We ran PET-MAD-S 1.6 (machine-learned potential) on epsilon-Ni$_3$N (uniaxially strained by -3% along [11$\bar{2}$0]) and found that its mean atomic volume is 9.5 Å^3/atom.
We ran r²SCAN on L21 UNi$_2$In and found that its density of states within about 0.2 eV of the Fermi energy is 1.406 states/eV per atom and its Fermi velocity averaged over the Fermi surface is 1.956 10⁵ m/s.
When In4 N2 P1 Sb1 (Amm2) is calculated with WC, the mean atomic volume is 22.3 Å^3/atom.
We ran PET-OMAD-S (machine-learned potential) on Sr6IrO (P-31m) (+1.6% uniaxial strain along [0001], other dimensions held) and found that its strain energy is 1.829 meV per atom and its uniaxial stress σ (positive in tension) is 0.929 GPa.
We ran HSE06 on Al1 Pt1 Sr2 (R3m) (ε$_{biax}$ = -1.2% in the (0001) plane) and found that its theoretical bandgap is 0.00 eV.
We ran MACE-MPA-0 (machine-learned potential) on Gd1 Mo1 O4 (I4$_1$/amd) (remark: without LO-TO splitting) and found that its top zone-centre optical mode is 798 1/cm.
When Au1 In4 Pd5 (P4/mmm) (ε$_{biax}$ = +1% in the (100) plane) is calculated with MACE-MPA-0 (machine-learned potential), the mean atomic volume is 17.7 Å^3/atom.
We ran AM05 on Cl6 Hf2 Li1 (P$\bar{3}$1m) (external pressure of 2 GPa) and found that its density of states within about 0.2 eV of the Fermi energy is 0.751 states/eV per atom.
When CrB-type TaB (ε$_{biax}$ = -0.5% in the (001) plane) is calculated with PBEsol, the mean atomic volume is 11.0 Å^3/atom. In the lab, unstrained TaB (Cmcm) shows a volume of 11.21 Å³/atom (diffraction).
When NbW3SSe7 (P3m1) (at 3 GPa) is calculated with rev-vdW-DF2, the theoretical bandgap is 0.00 eV.
When Al3 Co1 W2 (R$\bar{3}$m) is calculated with LDA (VWN), the density of states within about 0.2 eV of the Fermi energy is 0.306 states/eV per atom.
When Y3Sc2In2N7 (I4/mmm) is calculated with r²SCAN, the E$_f$ is -1.43 eV atom⁻¹.